First-principles data

Compound	Space group	Functional	Result	measured
La3Ga3Al2SnO14	P321	r2SCAN shifted to the HSE06 gap	static refractive index n(0) 1.85; ion-clamped dielectric constant 3.43; refractive index at 589 nm 1.88; birefringence in the long-wavelength limit 0.000; birefringence at 589 nm 0.001; constringence 47	-
Ag4MnSb2S6	P21/c	r2SCAN shifted to the HSE06 gap	static refractive index n(0) 2.84; ion-clamped dielectric constant 8.09; refractive index at 589 nm 3.21; birefringence in the long-wavelength limit 0.044; birefringence at 589 nm 0.049; direct absorption onset at α = 1 μm⁻¹ 2.28 eV	-
KCaAs	P4/nmm	r2SCAN+rVV10 shifted to the HSE06 gap	static refractive index n(0) 2.36; ion-clamped dielectric constant 5.58; refractive index at 589 nm 2.69; birefringence in the long-wavelength limit 0.047; birefringence at 589 nm 0.053; direct absorption onset at α = 1 μm⁻¹ 2.42 eV	-
RbLiGa2Cl8	R-3	r2SCAN+rVV10 shifted to the HSE06 gap	static refractive index n(0) 1.71; ion-clamped dielectric constant 2.94; refractive index at 589 nm 1.74; birefringence in the long-wavelength limit 0.014; birefringence at 589 nm 0.016; constringence 45	-
KGeVTe3	P21/m	r2SCAN+rVV10 shifted to the HSE06 gap	static refractive index n(0) 3.56; ion-clamped dielectric constant 12.7; refractive index at 589 nm 3.37; birefringence in the long-wavelength limit 1.238; birefringence at 589 nm 0.691; direct absorption onset at α = 1 μm⁻¹ 0.65 eV	-
ZnTa2(P2O7)3	P21/c	r2SCAN shifted to the HSE06 gap	static refractive index n(0) 1.69; ion-clamped dielectric constant 2.87; refractive index at 589 nm 1.72; birefringence in the long-wavelength limit 0.033; birefringence at 589 nm 0.037; constringence 41	-
Rb2Sr2NpS6	C2/m	r2SCAN+rVV10 shifted to the HSE06 gap	static refractive index n(0) 2.24; ion-clamped dielectric constant 5.01; refractive index at 589 nm 2.83; birefringence in the long-wavelength limit 0.123; birefringence at 589 nm 0.611; direct absorption onset at α = 1 μm⁻¹ 1.89 eV	-
NaMn2Mo2O10H3	C2/m	r2SCAN+U shifted to the HSE06 gap	static refractive index n(0) 1.95; ion-clamped dielectric constant 3.81; refractive index at 589 nm 2.02; birefringence in the long-wavelength limit 0.108; birefringence at 589 nm 0.124; constringence 19	-
NiAuF6	C2/c	r2SCAN+U shifted to the HSE06 gap	static refractive index n(0) 2.04; ion-clamped dielectric constant 4.16; refractive index at 589 nm 2.27; birefringence in the long-wavelength limit 0.227; birefringence at 589 nm 0.405; direct absorption onset at α = 1 μm⁻¹ 2.30 eV	-
ZnIn2S4	P-42m	r2SCAN shifted to the HSE06 gap	static refractive index n(0) 2.34; ion-clamped dielectric constant 5.49; refractive index at 589 nm 2.49; birefringence in the long-wavelength limit 0.030; birefringence at 589 nm 0.036; direct absorption onset at α = 1 μm⁻¹ 2.57 eV	ZnIn2S4 (R3m): refractive index = 2.5 (single crystal, at 480 nm, interference fringes at 10 micrometre wavelength); ZnIn2S4 (layered): electronic permittivity = 6 (in the basal plane, 300 K, infrared)
1T-HfS2	P-3m1	r2SCAN+rVV10 shifted to the HSE06 gap	static refractive index n(0) 2.75; ion-clamped dielectric constant 7.59; refractive index at 589 nm 3.07; birefringence in the long-wavelength limit 0.363; birefringence at 589 nm 0.490; direct absorption onset at α = 1 μm⁻¹ 2.78 eV	refractive index = 2.49, electronic permittivity = 6.3 (in the basal plane, FTIR micro-reflectance)
Ca2Pt3O8	R-3m	r2SCAN shifted to the HSE06 gap	static refractive index n(0) 2.22; ion-clamped dielectric constant 4.92; refractive index at 589 nm 2.30; birefringence in the long-wavelength limit 0.220; birefringence at 589 nm 0.246; constringence 20	-
Na3Sc3RhO8	R-3m	r2SCAN shifted to the HSE06 gap	static refractive index n(0) 2.00; ion-clamped dielectric constant 3.98; refractive index at 589 nm 1.91; birefringence in the long-wavelength limit 0.257; birefringence at 589 nm 0.350; direct absorption onset at α = 1 μm⁻¹ 1.87 eV	-
CaPbAc2O6	P21/c	r2SCAN shifted to the HSE06 gap	static refractive index n(0) 2.03; ion-clamped dielectric constant 4.14; refractive index at 589 nm 2.08; birefringence in the long-wavelength limit 0.030; birefringence at 589 nm 0.032; constringence 29	-
BiMnSe2Br	C2/m	r2SCAN+rVV10 shifted to the HSE06 gap	static refractive index n(0) 3.01; ion-clamped dielectric constant 9.06; refractive index at 589 nm 3.49; birefringence in the long-wavelength limit 0.341; birefringence at 589 nm 0.555; direct absorption onset at α = 1 μm⁻¹ 2.30 eV	-
Na3Rh3GeO8	R-3m	r2SCAN shifted to the HSE06 gap	static refractive index n(0) 2.15; ion-clamped dielectric constant 4.61; refractive index at 589 nm 2.23; birefringence in the long-wavelength limit 0.294; birefringence at 589 nm 0.341; constringence 18	-
PbSnTe2	R3m	r2SCAN shifted to the HSE06 gap + SOC	static refractive index n(0) 4.86; ion-clamped dielectric constant 23.7; refractive index at 589 nm 4.78; birefringence in the long-wavelength limit 0.338; birefringence at 589 nm 0.306; direct absorption onset at α = 1 μm⁻¹ 0.60 eV	Pb0.50Sn0.50Te (alloy, NaCl type, Fm-3m): electronic permittivity = 35.3 (4.5e+20 carriers per cm³, 77 K, p-type, Drude fit, infrared reflectivity)
Cs2PdF5	P4/mmm	r2SCAN shifted to the HSE06 gap	static refractive index n(0) 1.77; ion-clamped dielectric constant 3.12; refractive index at 589 nm 1.96; birefringence in the long-wavelength limit 0.564; birefringence at 589 nm 0.978; direct absorption onset at α = 1 μm⁻¹ 3.01 eV	-
Rb2MgZnF6	Fm-3m	r2SCAN shifted to the HSE06 gap	static refractive index n(0) 1.48; ion-clamped dielectric constant 2.18; refractive index at 589 nm 1.48; constringence 110; direct absorption onset at α = 1 μm⁻¹ 8.88 eV; calculated blueshift of the absorption onset from the bandgap 0.63 eV	-
KBaSbO4	I4mm	r2SCAN shifted to the HSE06 gap	static refractive index n(0) 1.86; ion-clamped dielectric constant 3.47; refractive index at 589 nm 1.90; birefringence in the long-wavelength limit 0.039; birefringence at 589 nm 0.043; constringence 35	-
BaBiSe3	P212121	r2SCAN+rVV10 shifted to the HSE06 gap	static refractive index n(0) 3.22; ion-clamped dielectric constant 10.4; refractive index at 589 nm 3.76; birefringence in the long-wavelength limit 0.530; birefringence at 589 nm 0.974; direct absorption onset at α = 1 μm⁻¹ 1.63 eV	-
KLiNpBr6	P-31c	r2SCAN+rVV10 shifted to the HSE06 gap	static refractive index n(0) 1.79; ion-clamped dielectric constant 3.22; refractive index at 589 nm 1.84; birefringence in the long-wavelength limit 0.019; birefringence at 589 nm 0.023; constringence 22	-
C6H6LaNO8S	P-1	r2SCAN+rVV10 shifted to the HSE06 gap	static refractive index n(0) 1.77; ion-clamped dielectric constant 3.15; refractive index at 589 nm 1.83; birefringence in the long-wavelength limit 0.336; birefringence at 589 nm 0.407; constringence 19	-
InGaTe3	Cc	r2SCAN+rVV10 shifted to the HSE06 gap	static refractive index n(0) 3.07; ion-clamped dielectric constant 9.45; refractive index at 589 nm 3.81; birefringence in the long-wavelength limit 0.125; birefringence at 589 nm 0.369; direct absorption onset at α = 1 μm⁻¹ 1.63 eV	-